Simulation summary

KCdF3 (potassium cadmium fluoride) (Pm-3m), in the unit cell of KZnF3
functional: WC
bulk modulus: 179 GPa

LaYRh6Ga4 (P6/mmm)
functional: WC
remark: doubtful
density of states within about 0.4 eV of the Fermi energy: 0.542 states/eV per atom

ordered In0.5Ga0.5Te, 2D sheet
functional: DFT (LDA)
remark: without LO-TO splitting
highest Γ-point phonon frequency: 256 cm-1

SrLaFeTiO6 (F-43m)
functional: LAK
net spin moment: 0.23 μB/atom

1T-tin(IV) selenide, +2% (0001) biaxial strain
functional: PBE+D3(BJ)
lattice parameter along the a axis: 3.911 Å
length of lattice vector c: 5.849 Å
calculated density: 5.928 g/cc
average nearest-neighbor distance ⟨d_NN⟩: 2.748 Å
shortest Sn–X distance (X in the first shell): 2.748 Å
maximum first-shell bond length around tin: 2.748 Å
experiment: unstrained SnSe2 (CdI2-type layered, P-3m1): a = 3.83 Å (single crystal, HRTEM); unstrained SnSe2 (trigonal, P-3m1): density = 6.01 g/cm³

GaP (gallium(III) phosphide)
functional: HSEsol
calculated direct gap E_g,dir: 2.791 eV
experiment: smallest direct gap = 2.76 eV (E0 transition)

ScBN2 (P3m1)
functional: DFT-PBE
hole effective mass (harmonic mean over directions): 1.136 m0

Al4AsN3 (P-43m)
functional: DFT-PBEsol
volume: 13.0 A^3/atom

Mo2S3Se, sheet, +0.75% uniaxial strain along a shortest lattice vector
functional: DFT-PBEsol
hole effective mass (harmonic mean over directions): 0.597 m0
strain energy: 0.541 meV per atom
σ_2D (uniaxial, tensile positive): 0.930 N/m

Ag2NiSn (P4/nmm), -3% (001) biaxial strain
functional: PET-OMAD-S (machine-learned potential)
volume: 16.0 A^3/atom

YCl3 (yttrium(III) chloride), 2D sheet, under an in-plane biaxial strain of +0.75%
functional: PET-OMAD-S (machine-learned potential)
remark: without LO-TO splitting
highest Γ-point phonon frequency: 296 cm-1

ordered Ge0.9Sn0.1 (Imm2)
functional: PET-OMat-S (machine-learned potential)
bulk modulus: 53 GPa